Computed values

In₃GaP₃Bi (No. 8) by r2SCAN (remark: without LO-TO splitting) -> top optical phonon 336 cm⁻¹
Si₃C (No. 164) by PBEsol (remark: without LO-TO splitting) -> top optical phonon 734 cm⁻¹
MgNa2SiSe4 (I-42m), on the lattice of MgAg2SiSe4 by PBEsol (remark: without LO-TO splitting) -> top optical phonon 435 cm⁻¹
B1 InN, under biaxial strain of -2.4% in the (110) plane by HSE06 (remark: without LO-TO splitting) -> top optical phonon 369 cm⁻¹ [expt.: InN (F-43m): highest zone-centre phonon = 457 cm⁻¹ (film, Raman scattering)]
CdPSeTe₂ (No. 12) by rVV10 (remark: without LO-TO splitting) -> top optical phonon 394 cm⁻¹
Al5NAs4 (Imm2), on the lattice of Ga5NAs4 by r2SCAN (remark: without LO-TO splitting) -> top optical phonon 652 cm⁻¹
Ge (No. 12) by r2SCAN (remark: without LO-TO splitting) -> top optical phonon 310 cm⁻¹ [expt.: Ge (Fd-3m): highest zone-centre phonon = 300 cm⁻¹ (at room temperature, by Raman spectroscopy, on intrinsic Ge)]
AlAg₈ (No. 139), +3% (110) biaxial strain, out-of-plane dimension fixed by EAM (force field) (remark: without LO-TO splitting) -> top optical phonon 181 cm⁻¹
HgCd₃STe₃ (No. 156), -1% strain applied along the [112̄0] axis by PBEsol (remark: without LO-TO splitting) -> top optical phonon 264 cm⁻¹
V₂B₃ (No. 63), under biaxial strain of +1% in the (001) plane by PBEsol (remark: without LO-TO splitting) -> top optical phonon 938 cm⁻¹
Zn₄AgAu₃ (No. 166), pressure: 10 GPa by r2SCAN (remark: without LO-TO splitting) -> top optical phonon 184 cm⁻¹
VF₂Cl₂ (No. 13), pressure: 6 GPa by rVV10 (remark: without LO-TO splitting) -> top optical phonon 598 cm⁻¹
Cu2HgTiSSe3 (Cm) by SevenNet-l3i5+D3(BJ) (machine-learned potential) (remark: without LO-TO splitting) -> top optical phonon 411 cm⁻¹
Ti4Nb7Mo (I4/mmm) by SevenNet-l3i5 (machine-learned potential) (remark: without LO-TO splitting) -> top optical phonon 187 cm⁻¹
Zn₂CdMgS₄ (No. 111), under biaxial strain of -1% in the (001) plane by PBEsol (remark: without LO-TO splitting) -> top optical phonon 362 cm⁻¹
NiPdFe (No. 107) by HSE06 (remark: without LO-TO splitting) -> top optical phonon 250 cm⁻¹